KCuO in I4/mmm, no. 139
functional: LAK
calculated band gap Eg: 1.7 eV

YSc4InN6 in C2
functional: PBE
hole conductivity effective mass (directional harmonic mean): 0.455 m0
Hill-averaged shear modulus GH: 124.8 GPa
Hill-averaged Young's modulus: 304.7 GPa

Ru5Pt3 in Pmm2, no. 25, +2% uniaxial strain along [100], other dimensions held
functional: PET-OMAD-S (machine-learned potential)
E_strain: 8.073 meV/atom
uniaxial tensile stress (negative in compression): 8.988 GPa

ordered Ga0.5Al0.5N in P3m1, no. 156
functional: PBEsol
remark: doubtful: it includes the strain energy of another functional's geometry
formation energy per atom: -1.2 eV/atom

AlB5N3Sb3 in C2, no. 5
functional: PBE+D3(BJ)
average first-shell bond length around the Sb site: 2.200 Å

CoPt in Pm-3m, no. 221, at 6 GPa
functional: revPBE
V/N: 14 Å³/atom
expt.: CoPt (P4/mmm) at ambient pressure: volume = 13.34 Å³/atom (diffraction)

Sr2TiSnO6 in Fm-3m
functional: PBE
hole conductivity effective mass (directional harmonic mean): 1.131 m0

manganese phosphorus trisulfide in C2/m, no. 12
functional: rev-vdW-DF2
net spin moment: 0.0 μB per atom

zincblende zinc sulfide in F-43m, no. 216
functional: GW (G₀W₀@PBEsol)
calculated band gap Eg: 3.3 eV
expt.: band gap = 3.54 eV (zincblende, 300 K, direct)

ordered K1.5Li0.5O in Pn-3m, no. 224, at 12 GPa
functional: HSE06
calculated direct band gap: 3.633 eV

GeSi3C3Sn in Pm, no. 6
functional: r2SCAN
formation energy per atom: 0.3 eV/atom

Cu3PS2Se2 in C2, no. 5, +6.75% shear strain between [100] and [010]
functional: PBEsol
mean nearest-neighbour distance: 2.203 Å
minimum first-shell coordination distance d_min of Se: 2.269 Å
longest Se–X distance (X = first-shell neighbor): 2.441 Å

Ti3Ta2Al11 in P4mm
functional: r2SCAN
density of states within about 0.4 eV of the Fermi energy: 0.367 states/eV per atom

gallium selenide, atomically thin sheet, +1.6% uniaxial strain along a shortest lattice vector
functional: PBEsol
electron affinity (EA): 3.9 eV

MnFe6Pt2Pd in P4mm, no. 99, +1% uniaxial strain along [001]
functional: PBEsol
net spin moment: 1.6 μB per atom

ordered Al0.5In0.5GaO3 in P-3m1, no. 164, -0.75% biaxial strain in the (10-10) plane
functional: PBE
cell parameter along the c axis: 12.01 Å
density: 5.721 g cm⁻³
mean nearest-neighbour distance: 1.974 Å
minimum first-shell coordination distance d_min of Ga: 1.873 Å
longest Ga–X distance (X = first-shell neighbor): 2.006 Å
ε⊥ (normal to the (10-10) plane): 0.822 %